kesterite-type CZTS, [001] axis strained uniaxially by -1.5% / r2SCAN / cell volume per atom: 19.8 Å3/atom [experimental value: unstrained Cu2ZnSnS4 (I-4): volume 20.02 Å³/atom (293 K, diffraction)]
cubic Cs2OsZnC6N6 in Fm-3m / TASK / CBM effective mass: 1.41 m_e
orthorhombic ZnGaNO in Pmc21 / HSE06 / calculated direct gap Eg,dir: 2.645 eV
hexagonal Mn3SnGe2 (manganese tin germanide) in P6/mmm / HSE12s (remark: doubtful: it relaxed to a cell whose proportions differ from the given one's by over 8%) / lowest q = 0 optical phonon frequency ν_opt (minus sign if imaginary): 48.42 1/cm